PBEsol predicts that LuFCl<sub>2</sub> (space group C2/c, monoclinic) has an average volume per atom of 19.1 Å^3/atom.
PBEsol gives PdTe<sub>2</sub> (space group P-3m1, trigonal) an average volume per atom of 23.9 Å^3/atom. Measurements on it find a volume of 23.90 Å³/atom (113 K, diffraction).
HSE12+SOC gives NbMo<sub>3</sub>Al<sub>4</sub> (space group Pm, monoclinic) an average volume per atom of 15.4 Å^3/atom.
TM predicts that Zr<sub>3</sub>MoRu<sub>2</sub> (space group P4/mmm, tetragonal) has an average volume per atom of 17.6 Å^3/atom.
HSE06 predicts that L12 PdCu<sub>3</sub> (at p = 3 GPa) has an average volume per atom of 12.5 Å^3/atom. As measured, PdCu3 (Pm-3m) at ambient pressure has a volume of 12.56 Å³/atom (diffraction).
r2SCAN gives SrIrO<sub>6</sub>I (space group P312, trigonal) an average volume per atom of 14.3 Å^3/atom.
r²SCAN+rVV10 predicts that Zr<sub>2</sub>Mo<sub>3</sub>Ir (space group R-3m, rhombohedral) has an average volume per atom of 17.6 Å^3/atom.
r2SCAN predicts that LiNbRhTl (space group F-43m) has an average volume per atom of 16.1 Å^3/atom.
WC predicts that Be3MgTe4 (space group P-43m) has an average volume per atom of 24.8 Å^3/atom.
r2SCAN predicts that Pd2Tl3 (space group P-3m1) (-2.4% biaxial strain in the (10-10) plane) has an average volume per atom of 21.9 Å^3/atom.
PBEsol predicts that NbMo<sub>4</sub>Pt<sub>2</sub>Ru (space group P-4m2, tetragonal) has an average volume per atom of 15.3 Å^3/atom.
LDA gives Pt2B (space group Pnnm) an average volume per atom of 12.6 Å^3/atom.